Computed values

SrCa3Lu8O16 (space group Pmn21)
functional: r²SCAN+U ΔSCF, scaled to measurement
est. first 4f-to-5d transition energy of Ce(III) in absorption: 2.93 eV

Lu2Sc2O4(OH)2Se (space group R3m)
functional: G0W0 with spin-orbit coupling
calculated E_gap: 2.9 eV

Ag2CdSiS4 (space group P21/c)
functional: HSE06
calculated smallest valence-to-conduction band separation at the same k-point: 2.35 eV
calculated E_g (with SOC): 2.34 eV
experiment: Ag2CdSiS4 (Pmn21): band gap 2.56 eV (powder, diffuse reflectance)

Pd3Hg7 (space group P21/m)
functional: r2SCAN
calculated E_gap: 0.0 eV

Mg(BF4)F (space group C2/c)
functional: r²SCAN+rVV10
volume per atom: 11 Å3/atom

TiTaIr2 (space group P4/mmm)
functional: r2SCAN
remark: the magnetic order is undecided
magnetization M: 0.0 Bohr magnetons per atom

Nb3V7O20 (space group Cm)
functional: r2SCAN
bulk elastic modulus: 220 GPa

magnesium aluminum oxide spinel(311) surface (space group Fd-3m)
functional: r²SCAN+rVV10
remark: may be polar
surface energy σ: 2.2 J/m2
experiment: MgAl2O4 (spinel, Fd-3m): mean surface energy 1.8 J/m² (surface enthalpy, average over faces, derived indirectly, oxide melt solution calorimetry)

Co2HfGe (space group P63/mmc)
functional: the RPA on formation and cohesion (on r²SCAN's orbitals)
remark: from ferromagnetic hcp Co
ΔE_f^RPA: -0.34 eV atom⁻¹

HfTi2N3(010) surface (space group Cmcm)
functional: r2SCAN
vacuum work function: 2.4 eV

TlSc8Se3S9 (space group Pm)
functional: r2SCAN
elastic shear modulus: 31 GPa
tensile modulus: 78 GPa

MgZrN2 (space group I41/amd)
functional: PBEsol
ΔE_f: -1.5 eV atom⁻¹

LiAgAu2Ti2O6 (space group C2/m)
functional: HSE06
calculated E_gap: 2.0 eV

LiCa2LaSeS3 (space group Pnma)
functional: r2SCAN
density ρ: 3.43 g/cm^3
energy relative to the most stable decomposition products: 42 meV per atom
atomization energy per atom: 4.86 eV atom⁻¹

ilmenite-type calcium tin oxide
functional: HSE06
n-type Fermi surface complexity factor N_v*K* from HSE06: 1
minimum eigenvalue of the electron effective mass tensor at the HSE06 level: 0.36 m0
HSE06 conduction-band effective mass in the heavy-mass direction: 0.45 m0
assured Fermi surface complexity factor for electrons from HSE06: 1
assured conduction-band density of states effective mass at the HSE06 level: 0.38 m0
minimum direct CB1–CB2 splitting near the CBM (HSE06, up to 5 eV): 3.45 eV

K2Sr14Ge3Te9(-121) surface (space group P1)
functional: r²SCAN+rVV10
remark: may be polar
surface energy σ: 0.6 J/m2

SrLa2Cu2O7 (space group I4/mmm)
functional: r2SCAN
bulk elastic modulus: 157 GPa

PaCo2Sn (space group Fm-3m)
functional: r2SCAN
largest site-resolved magnetic moment: 1.50 Bohr magnetons
μ_0M_s: 0.47 T
magnitude of the spin polarisation P at the Fermi energy: 9 %
energy gain of the FM state over the most stable alternative spin configuration: 159 meV per magnetic atom

tungsten diboride (space group R-3m), slab: large
functional: r2SCAN
energy of adsorption of H2O (r²SCAN meta-GGA): -0.80 eV
energy of adsorption of NH3 (r²SCAN meta-GGA): -1.34 eV
adsorption energy of H2O relative to that of NH3 at the r²SCAN level: 0.54 eV

Sc6Hf2WC8 (space group Cm)
functional: r2SCAN
ΔE_f: -0.7 eV atom⁻¹

HfZrIr2 (space group Cmcm)
functional: r2SCAN
ΔE_f: -1.0 eV atom⁻¹

LiCu15InB15S32 (space group P1)
functional: B3LYP
magnetization M: 0.0 Bohr magnetons per atom

Hf2RuBi2 (space group I4/mmm)
functional: r2SCAN
elastic shear modulus: 18 GPa
tensile modulus: 47 GPa

WC-type ruthenium carbide, no spin
functional: r2SCAN
volume per atom: 10 Å3/atom